## CaPbNb₂O₆ (Amm2, no. 38)
MACE-MPA-0 (machine-learned potential) results
remark: without LO-TO splitting
top zone-centre optical mode: 541 cm-1

## cubic spinel zinc thioaluminate
PET-OMat-S (machine-learned potential) results
remark: without LO-TO splitting
top zone-centre optical mode: 420 cm-1

## hexagonal-diamond germanium (P6₃/mmc, no. 194), shear strain of +3% between the [1-100] and [0001] directions
GFN1-xTB (tight binding) results
remark: without LO-TO splitting
top zone-centre optical mode: 233 cm-1
lab value: unstrained Ge (4-layer polytype, P63/mmc): highest zone-centre phonon = 299 cm⁻¹ (powder, Raman)

## rock-salt HfC (Fm-3m), -2% biaxial strain in the (001) plane
PET-OMat-S (machine-learned potential) results
remark: without LO-TO splitting
top zone-centre optical mode: 438 cm-1

## SiTiN₂F₂ (Cmmm, no. 65)
DFT (LDA) results
remark: doubtful; without LO-TO splitting
top zone-centre optical mode: 883 cm-1

## SnTiSi₂O₈ (I-4m2, no. 119)
DFT-PBEsol results
remark: without LO-TO splitting
top zone-centre optical mode: 1027 cm-1

## germanium selenide (GeSe), atomically thin sheet, cell parameters taken from GeS
PET-OMAD-S (machine-learned potential) results
remark: without LO-TO splitting
top zone-centre optical mode: 211 cm-1

## half-Heusler YNiBi (F-43m)
DFT-r2SCAN results
remark: without LO-TO splitting
top zone-centre optical mode: 181 cm-1

## Ga₅NSb₄ (Imm2, no. 44)
MACE-MPA-0 (machine-learned potential) results
remark: without LO-TO splitting
top zone-centre optical mode: 478 cm-1

## tetragonal strontium magnesium tungstate, under biaxial strain of -2.4% in the (001) plane
DFT-PBE results
remark: without LO-TO splitting
top zone-centre optical mode: 834 cm-1
lab value: unstrained Sr2MgWO6 (I4/m): highest zone-centre phonon = 857 cm⁻¹ (powder, Raman)

## ordered Ge₀.₈Sn₀.₂ (I-4m2, no. 119)
PET-MAD-S 1.6 (machine-learned potential) results
remark: without LO-TO splitting
top zone-centre optical mode: 270 cm-1

## PbMg₂SSe₂ (P-3m1, no. 164), cell parameters taken from PbCd₂SSe₂
PET-OMAD-S (machine-learned potential) results
remark: without LO-TO splitting
top zone-centre optical mode: 282 cm-1

## KMnO₂ (I-42d, no. 122)
PET-OMat-S (machine-learned potential) results
remark: without LO-TO splitting
top zone-centre optical mode: 497 cm-1

## AgTe₃ (Im-3m, no. 229)
DFT-PBE results
remark: without LO-TO splitting
top zone-centre optical mode: 121 cm-1

## cubic strontium fluoride
DFT-PBE results
remark: without LO-TO splitting
top zone-centre optical mode: 271 cm-1
lab value: highest zone-centre phonon = 383 cm⁻¹ (fluorite, 300 K)

## Al2PN (P-4m2), at 2 GPa
PET-MAD-S 1.6 (machine-learned potential) results
remark: without LO-TO splitting
top zone-centre optical mode: 557 cm-1